When YBCO (Ba2YCu3O7) is calculated with r²SCANh, the ΘD is 452 K. In the lab, it shows a Debye temperature of 410 K (calorimetric, C/T vs T^2 fit, T^2 = 25-81 K^2, Schottky part omitted, low-temperature specific heat).

We ran vdW-DF-cx on Sc5Sn3 (space group P6_3/mcm, #193) and found that its formation enthalpy is -0.75 eV/atom.

We ran DFT-HSE06 on Cs2In2(Te4O10)(TeO3)2 (space group P-1) (on the r2SCAN structure) and found that its theoretical energy gap is 4.36 eV.

When manganese phosphorus trisulfide (space group C2/m, #12) (lattice parameters and atomic positions from r2SCAN+rVV10) is calculated with G0W0@r²SCAN, the theoretical energy gap is 3.12 eV. Experiment gives it a band gap of 2.94 eV (layered MPS3 structure, 5 K, optical).

We ran optB86b-vdW on L21 Cu2InMn and found that its formation enthalpy is 0.08 eV/atom.

When nickel(II) orthosilicate spinel is calculated with MS2, the elastic tensor component C33 is 370 GPa, the elastic tensor component C44 is 96.8 GPa and the elastic tensor component C66 is 96.8 GPa. Experiment gives Ni2SiO4 (Fd-3m) a C44 of 106 GPa (spinel, single crystal, 298 K).

When Cr2K3P3S12 (space group P2_1/c, #14) (lattice parameters and atomic positions from r2SCAN+rVV10) is calculated with r²SCANh, the theoretical minimum vertical gap between the valence and conduction bands is 2.98 eV.

We ran MS2 on thallium vanadium sulfide (space group I-43m, #217) and found that its a is 7.539 Å. As measured, it has a = 7.51 Å.

When schreibersite (triiron phosphide) is calculated with r²SCAN+D4, the elastic tensor component C33 is 293 GPa, the elastic tensor component C44 is 87.7 GPa and the elastic tensor component C66 is 114 GPa.

When rock-salt LaN (space group Fm-3m) is calculated with HSE06+D3, the ΘD is 434 K. When it is measured, the Debye temperature is 300 K (B1, calorimetric, computed per mole of metal atoms, not per mole of all atoms, low-temperature specific heat).

We ran B3LYP on tetragonal dimanganese boride and found that its a is 5.375 Å and its c is 4.733 Å. When Mn2B (I4/mcm) is measured, a = 5.148, c = 4.208 Å (CuAl2 type, X-ray diffraction).

When rock-salt MgS (space group Fm-3m) is calculated with vdW-DF-cx, the cell volume per atom is 17.6 Å3/atom. When it is measured, the volume is 17.61 Å³/atom (diffraction).

We ran r²SCAN+rVV10 on θ-CuAl2 (space group I4/mcm) and found that its elastic tensor component C33 is 210 GPa, its elastic tensor component C44 is 29.7 GPa and its elastic tensor component C66 is 48.8 GPa.

When andradite garnet Ca3Fe2O12Si3 is calculated with rVV10 (remark: in its own antiferromagnetic order), the net magnetization is 0.00 μB/atom.

When iron monoaluminide (space group Pm-3m, #221) is calculated with DFT-PBEsol, the net magnetization is 0.34 μB/atom.

When MgCu2-type lanthanum dialuminide is calculated with BEEF-vdW, the cell volume per atom is 22.4 Å3/atom.

When ErVO4 (space group I41/amd) is calculated with vdW-DF2, the cell volume per atom is 13.9 Å3/atom. Experiment gives it a volume of 13.17 Å³/atom (diffraction).

We ran vdW-DF3-opt2 on zircon-type BVO and found that its a is 7.324 Å and its c is 6.458 Å. Experimentally, BiVO4 (I41/amd) has a = 7.3, c = 6.457 Å (zircon).

We ran RPBE on rubidium chlorate (space group R3m, #160) (remark: it relaxed far from the starting structure; without LO-TO splitting) and found that its highest optical phonon frequency at Γ is 896 cm-1.

We ran LAK on A15 Nb3Al (space group Pm-3n) and found that its μ_spin(Nb) is 0.21 μ_B.

When I6Pb5S2 (space group C2/m, #12) is calculated with DFT-HSE06, the cell volume per atom is 38.1 Å3/atom. Experimentally, it has a volume of 35.26 Å³/atom (diffraction).

We ran RPBE on ZrGeO4 (space group I41/a) and found that its theoretical energy gap is 3.72 eV.

When LuPrSe3 (space group Cmcm, #63) is calculated with MS2, the formation enthalpy is -1.96 eV/atom.

We ran BLYP on sanbornite (barium disilicate) and found that its a is 13.825 Å, its cell length b is 7.851 Å and its c is 4.763 Å. As measured, it has a = 13.53, b = 7.69, c = 4.63 Å (diffraction, on the paper's own axes).

When Ag2NbP2S8 (space group Pnma, #62) is calculated with BEEF-vdW, the a is 12.623 Å, the cell length b is 27.027 Å and the c is 6.918 Å. Experimentally, it has a = 12.219, b = 26.372, c = 6.752 Å (diffraction, on the paper's own axes).

We ran HSE06+D3 on marcasite-type osmium diphosphide (space group Pnnm, #58) and found that its formation enthalpy is -0.76 eV/atom. In the lab, it shows a formation enthalpy of -31.5 kcal/mol, or -0.455 eV/atom (298 K).

We ran DFT-HSE06 on calcium fluoride (space group Fm-3m, #225) and found that its bulk elastic modulus is 83 GPa. Measurements on it find a bulk modulus of 82.71 GPa (single crystal).

We ran r²SCAN+U+rVV10 on rhombohedral chromium(III) bromide and found that its cell volume per atom is 26.6 Å3/atom. In experiments on it, the volume is 25.74 Å³/atom (diffraction).

When cubic perovskite cesium calcium chloride (space group Pm-3m, #221) (lattice parameters and atomic positions from r2SCAN+rVV10) is calculated with B3LYP, the theoretical minimum vertical gap between the valence and conduction bands is 7.40 eV.

We ran r²SCAN+rVV10, harmonic on brucite magnesium dihydroxide and found that its highest Γ phonon frequency (with NAC) is 3844 cm-1.

We ran LC-ωPBE on GeIn2Li2S6 (space group Cc, #9) (structure from r2SCAN relaxation) and found that its theoretical energy gap is 8.08 eV. In experiments on GeIn2Li2S6 (Cc), the band gap is 3.45 eV (powder).

When half-Heusler MnPtSn (space group F-43m, #216) is calculated with optB88-vdW, the formation enthalpy is -0.31 eV/atom.